Cd7S5Te2 in #160 by DFT-HSE06 => calculated bandgap 0.7 eV
CsKPtC2 in P3m1 by HSE12+SOC => calculated bandgap 1.8 eV
Sc2HfRh2 in P-3m1 by N12-SX => calculated bandgap 0.0 eV
MoPAs in #36, -0.75% biaxial strain parallel to (001) by DFT-PBEsol => calculated bandgap 0.0 eV
HgMgSe2 in #122, uniaxial [001] strain of +2%, laterally clamped by DFT (LDA) => calculated bandgap 0.6 eV
NiCuAg3 in Cm by PBEsol+DMFT => calculated bandgap 0.0 eV
TiNb2AlC2 in P3m1 by HSEsol => calculated bandgap 0.0 eV
In2B3P4As in #160 by DFT-HSE06 => calculated bandgap 0.0 eV
Ti2Mo2SSe7 in P3m1 by DFT-PBEsol => calculated bandgap 0.0 eV
Mo2TiZrN4 in #47 by AM05 => calculated bandgap 0.0 eV
PdZr2Ge in #123 by DFT-PBEsol => calculated bandgap 0.0 eV
IrTaGe in #189, cell parameters taken from TaNiGe by DFT-HSE06 => calculated bandgap 0.0 eV; vs lab value: unstrained IrTaGe (cubic half-Heusler (LiAlSi-type), F-43m): band gap 1.64 eV (ceramic, 300 K, UV-vis diffuse reflectance)